First-principles data

Crystal	Space group	System	Theory	Remark	Result	experimental value
Hf3Se5Te	P3m1	-	r²SCAN+D3(BJ)	-	average volume per atom 26.0 Å³/atom	-
cubic antiperovskite Ca₃NAs	-	on the lattice of Ca3NP	DFT-LDA	-	softest optical mode frequency at q = 0 (negative if unstable) 99.16 1/cm	-
MgAgNiF6	P-31c	-	DFT (r2SCAN)	-	calculated k-mesh bandgap (can be wider than the actual bandgap, values under 0.1 eV given as 0) 0.00 eV	-
ordered Sn₀.₂Si₀.₈C	P3m1, #156	-	DFT (r2SCAN)	-	softest optical mode frequency at q = 0 (negative if unstable) 105.9 1/cm	-
Tl₄Ga₄Se₆TeS	Amm2, #38	-	DFT (PBE)	-	average volume per atom 27.9 Å³/atom	-
MgCd₂Zn₂O₅	C2/m, #12	-	DFT (PBE)	doubtful: the gap is so narrow that the bands may be inverted	hole effective mass mh* harmonically averaged over directions 1.125 m0	-
TiWO5	Pmn21	-	WC	doubtful: it includes the strain energy of another functional's geometry	formation energy per atom -2.62 eV per atom	-
ZrAsBr	-	2D form, +4% biaxial strain in its plane	DFT (PBEsol)	doubtful	valence band maximum below the vacuum level 6.42 eV	-
bct Sn	I4/mmm, #139	-	DFT (PBEsol)	doubtful	cell length c 4.252 Å	a = 3.182, c = 5.831 Å (diffraction)
AlB₅P₆	Amm2, #38	-	rev-vdW-DF2	-	formation energy per atom 0.11 eV per atom	-
Mo2SeTe3	P3m1	+1.5% biaxial strain in the (0001) plane	rev-vdW-DF2	-	lattice parameter along the a axis 3.528 Å; cell length c 13.69 Å; mass density 7.356 g cm⁻³; ⟨dNN⟩ 2.682 Å; minimum first-shell coordination distance d_min of Mo 2.582 Å; maximum first-shell bond length around molybdenum 2.740 Å	-
ordered TiSi₀.₆₂₅Ge₀.₃₇₅	C2/m, #12	-3% biaxial strain in the (100) plane	DFT (PBE)	-	maximum first-shell bond length around titanium 3.187 Å; εzz (z normal to the (100) plane) 4.002 %	-
hieratite (K₂SiF₆)	-	-1.6% uniaxial strain along [001]	BLYP	-	strain-induced change in total energy 0.314 meV per atom; uniaxial stress (tension positive) -0.403 GPa	-
ZrSnO₄	Cmmm, #65	-	GW (G0W0 from PBE)	-	calculated E_gap 3.90 eV	-
modified-fluorite RuO₂	-	-	DFT (r2SCAN)	-	Poisson's ratio (Voigt–Reuss–Hill average) 0.275; vL (polycrystal) 8.258 km s⁻¹; transverse acoustic velocity vT in polycrystalline form 4.601 km s⁻¹; θD^el 721.8 K	RuO2 (P42/mnm): Debye temperature 569 K (single crystal, calorimetric, T^3 term of specific heat)
LiAsO3	R-3c	+1.5% biaxial strain in the (0001) plane, other dimensions held	DFT (PBEsol)	doubtful	hole effective mass mh* harmonically averaged over directions 1.484 m0	-
LaZn	Pm3̄m, #221	-	DFT (r2SCAN)	-	elastic stiffness constant C44 35.67 GPa; Poisson's ratio (Voigt–Reuss–Hill average) 0.272; vL (polycrystal) 3.636 km s⁻¹; transverse acoustic velocity vT in polycrystalline form 2.034 km s⁻¹; θD^el 226.2 K	-
ReWSe₄	-	2D form	DFT (PBEsol)	-	density of states within about 0.2 eV of the Fermi energy 0.280 states/eV per atom	-
cubic SrVO3	Pm-3m	at 12 GPa	DFT (PBE)	-	elastic stiffness constant C44 127.7 GPa; Poisson's ratio (Voigt–Reuss–Hill average) 0.262; vL (polycrystal) 8.465 km s⁻¹; transverse acoustic velocity vT in polycrystalline form 4.806 km s⁻¹; θD^el 718.6 K	-
SnGeO4	Cmmm	+3% uniaxial strain along [100]	PET-MAD-S 1.6 (machine-learned potential)	-	softest optical mode frequency at q = 0 (negative if unstable) 139.3 1/cm	-
ordered InP₀.₅As₀.₅	P4̄m2, #115	+2.4% biaxial strain in the (001) plane	revTPSS	-	average volume per atom 27.7 Å³/atom	-
ordered W₀.₇₅Mo₀.₂₅O₃	Pmm2, #25	-3% uniaxial strain along [010]	DFT (r2SCAN)	-	calculated E_gap 0.65 eV	-
zinc-blende CuCl	F4̄3m, #216	-	MACE-MPA-0 (machine-learned potential)	-	average volume per atom 20.0 Å³/atom	volume 19.90 Å³/atom (diffraction)
VOBr	-	sheet	r²SCAN+rVV10	-	largest atomic spin magnetic moment 1.882 μB	-